Simulation summary

DFT (PBEsol) run on CoPtCu (P3m1), +1.6% biaxial strain in the (0001) plane finished: a-axis length = 2.681 angstrom, c lattice constant = 6.215 angstrom, ρ_calc = 13.63 g/cm3, average nearest-neighbor distance ⟨d_NN⟩ = 2.527 angstrom, shortest Pt–neighbor distance in the first coordination shell = 2.601 angstrom, largest Pt–ligand distance in the first coordination shell = 2.681 angstrom
DFT (PBEsol) run on Ru4CoNiAl6 (Cmmm), -1% biaxial strain in the (001) plane finished: a-axis length = 4.074 angstrom, lattice constant b = 12.23 angstrom, c lattice constant = 6.043 angstrom, ρ_calc = 7.541 g/cm3, average nearest-neighbor distance ⟨d_NN⟩ = 2.509 angstrom, shortest Ni–neighbor distance in the first coordination shell = 2.537 angstrom
PBE+U run on orthorhombic CoAg₂Na₃O₄ (Pmn2₁) finished: a-axis length = 7.877 angstrom, lattice constant b = 5.922 angstrom, c lattice constant = 6.107 angstrom
rVV10 run on epsilon-molybdenum trioxide finished: a-axis length = 3.944 angstrom, lattice constant b = 3.715 angstrom, c lattice constant = 7.243 angstrom, ρ_calc = 4.630 g/cm3, average nearest-neighbor distance ⟨d_NN⟩ = 1.778 angstrom, interaxial angle β in the conventional cell = 103.4 degrees [experiment: a = 3.954, b = 3.687, c = 7.095 Å (on the paper's own axes); MoO3 (Pnma): density = 4.7 g/cm³ (298 K)]
DFT (PBEsol) run on Ti2NbMoS8 (C2/m), +0.5% biaxial strain in the (100) plane finished: a-axis length = 11.42 angstrom, lattice constant b = 6.908 angstrom, c lattice constant = 6.661 angstrom, ρ_calc = 4.125 g/cm3, average nearest-neighbor distance ⟨d_NN⟩ = 2.411 angstrom, shortest Nb–neighbor distance in the first coordination shell = 2.442 angstrom
DFT (PBE) run on hexagonal Rb₃Cl₂Br (P6̄m2) finished: a-axis length = 4.668 angstrom, c lattice constant = 12.52 angstrom, ρ_calc = 2.863 g/cm3, average nearest-neighbor distance ⟨d_NN⟩ = 3.388 angstrom
DFT (PBEsol) run on orthorhombic ordered CsPbBr₁.₅I₁.₅ (Pmmm), at 1 GPa finished: a-axis length = 5.761 angstrom, lattice constant b = 5.985 angstrom, c lattice constant = 12.36 angstrom, ρ_calc = 5.067 g/cm3, average nearest-neighbor distance ⟨d_NN⟩ = 3.194 angstrom, shortest Cs–neighbor distance in the first coordination shell = 4.138 angstrom
DFT (PBE) run on monoclinic ordered GaSb₀.₇₅As₀.₂₅ (Cm), (001) in-plane biaxial strain of +2% finished: a-axis length = 16.32 angstrom, lattice constant b = 4.395 angstrom, c lattice constant = 7.404 angstrom, ρ_calc = 5.126 g/cm3, average nearest-neighbor distance ⟨d_NN⟩ = 2.616 angstrom, shortest Sb–neighbor distance in the first coordination shell = 2.646 angstrom
DFT (PBEsol) run on tetragonal TaTiO₄ (P4̄m2) finished: a-axis length = 3.455 angstrom, c lattice constant = 5.051 angstrom, ρ_calc = 8.065 g/cm3, average nearest-neighbor distance ⟨d_NN⟩ = 1.972 angstrom
DFT (PBE) run on orthorhombic ordered CdS₀.₆Se₀.₂Te₀.₂ (Imm2), at 4 GPa finished: a-axis length = 4.247 angstrom, lattice constant b = 4.247 angstrom, c lattice constant = 29.61 angstrom, ρ_calc = 5.377 g/cm3, average nearest-neighbor distance ⟨d_NN⟩ = 2.560 angstrom, shortest S–neighbor distance in the first coordination shell = 2.526 angstrom
PBE+U run on monoclinic Ta₂FeMnO₈ (Cm) finished: a-axis length = 8.959 angstrom, lattice constant b = 6.674 angstrom, c lattice constant = 6.158 angstrom, interaxial angle β in the conventional cell = 131.4 degrees
DFT (PBEsol) run on wurtzite zinc sulfide, -3.6% [112̄0] uniaxial strain finished: a-axis length = 3.791 angstrom, c lattice constant = 6.252 angstrom, ρ_calc = 4.270 g/cm3, average nearest-neighbor distance ⟨d_NN⟩ = 2.305 angstrom, shortest S–neighbor distance in the first coordination shell = 2.305 angstrom, largest S–ligand distance in the first coordination shell = 2.317 angstrom [experiment: unstrained ZnS (wurtzite 2H, P63mc): density = 4.09 g/cm³ (X-ray density); unstrained ZnS (wurtzite, P63mc): a = 3.823, c = 6.256 Å]
DFT (r2SCAN) run on MgZn3O4 (P3m1), +0.5% biaxial strain in the (0001) plane finished: a-axis length = 3.268 angstrom, c lattice constant = 10.31 angstrom, ρ_calc = 4.953 g/cm3, average nearest-neighbor distance ⟨d_NN⟩ = 1.977 angstrom, shortest Zn–neighbor distance in the first coordination shell = 1.978 angstrom, largest Zn–ligand distance in the first coordination shell = 1.992 angstrom
DFT (PBEsol) run on rhombohedral HgGeO₃ (R32), (0001) in-plane biaxial strain of -1% finished: a-axis length = 5.449 angstrom, c lattice constant = 13.57 angstrom, ρ_calc = 9.175 g/cm3, average nearest-neighbor distance ⟨d_NN⟩ = 1.985 angstrom, shortest Hg–neighbor distance in the first coordination shell = 2.184 angstrom, largest Hg–ligand distance in the first coordination shell = 2.184 angstrom
DFT (PBEsol) run on trigonal MoWNb (P3m1), (0001) in-plane biaxial strain of -1% finished: a-axis length = 4.439 angstrom, c lattice constant = 2.792 angstrom, ρ_calc = 12.99 g/cm3, average nearest-neighbor distance ⟨d_NN⟩ = 2.721 angstrom, shortest Mo–neighbor distance in the first coordination shell = 2.720 angstrom, largest Mo–ligand distance in the first coordination shell = 2.792 angstrom
DFT (PBE) run on Li2CuTeS3I (Cm) finished: a-axis length = 8.789 angstrom, lattice constant b = 7.621 angstrom, ρ_calc = 3.667 g/cm3, average nearest-neighbor distance ⟨d_NN⟩ = 2.418 angstrom, interaxial angle β in the conventional cell = 93.74 degrees, shortest Li–neighbor distance in the first coordination shell = 2.498 angstrom
PBE+U run on LiFeSO4 (Cmcm) finished: a-axis length = 6.041 angstrom, lattice constant b = 8.681 angstrom, c lattice constant = 6.062 angstrom
DFT (PBE) run on AgCuIn4 (I422) finished: a-axis length = 6.855 angstrom, c lattice constant = 5.565 angstrom, ρ_calc = 8.009 g/cm3, average nearest-neighbor distance ⟨d_NN⟩ = 2.883 angstrom
DFT (PBEsol) run on TaNb5N6 (P-62m), -0.8% biaxial strain in the (0001) plane finished: a-axis length = 5.077 angstrom, c lattice constant = 5.539 angstrom, ρ_calc = 9.797 g/cm3, average nearest-neighbor distance ⟨d_NN⟩ = 2.180 angstrom, shortest Ta–neighbor distance in the first coordination shell = 2.175 angstrom, largest Ta–ligand distance in the first coordination shell = 2.175 angstrom
DFT (PBEsol) run on tetragonal Al₂CuCo (P4/mmm) finished: a-axis length = 4.091 angstrom, c lattice constant = 2.871 angstrom, ρ_calc = 6.096 g/cm3, average nearest-neighbor distance ⟨d_NN⟩ = 2.499 angstrom
DFT (PBE) run on TiW2 (Cmmm), -1.5% biaxial strain in the (001) plane finished: a-axis length = 3.125 angstrom, lattice constant b = 13.27 angstrom, c lattice constant = 4.598 angstrom, ρ_calc = 14.47 g/cm3, average nearest-neighbor distance ⟨d_NN⟩ = 2.672 angstrom, shortest Ti–neighbor distance in the first coordination shell = 2.660 angstrom
DFT (PBEsol) run on tetragonal PtCo₄Fe₅ (P4/mmm) finished: a-axis length = 2.755 angstrom, c lattice constant = 15.13 angstrom, ρ_calc = 10.27 g/cm3, average nearest-neighbor distance ⟨d_NN⟩ = 2.441 angstrom
DFT (PBE) run on MgTi11Si8 (P4/m), -1.6% biaxial strain in the (001) plane finished: a-axis length = 6.601 angstrom, c lattice constant = 6.980 angstrom, ρ_calc = 4.233 g/cm3, average nearest-neighbor distance ⟨d_NN⟩ = 2.489 angstrom, shortest Si–neighbor distance in the first coordination shell = 2.345 angstrom, largest Si–ligand distance in the first coordination shell = 2.685 angstrom
DFT (PBE) run on tetragonal ordered Mg₀.₅Zn₀.₅O (P4̄m2), (110) in-plane biaxial strain of -1.6% finished: a-axis length = 3.288 angstrom, c lattice constant = 4.490 angstrom, ρ_calc = 4.166 g/cm3, average nearest-neighbor distance ⟨d_NN⟩ = 1.985 angstrom, shortest Zn–neighbor distance in the first coordination shell = 2.001 angstrom, largest Zn–ligand distance in the first coordination shell = 2.001 angstrom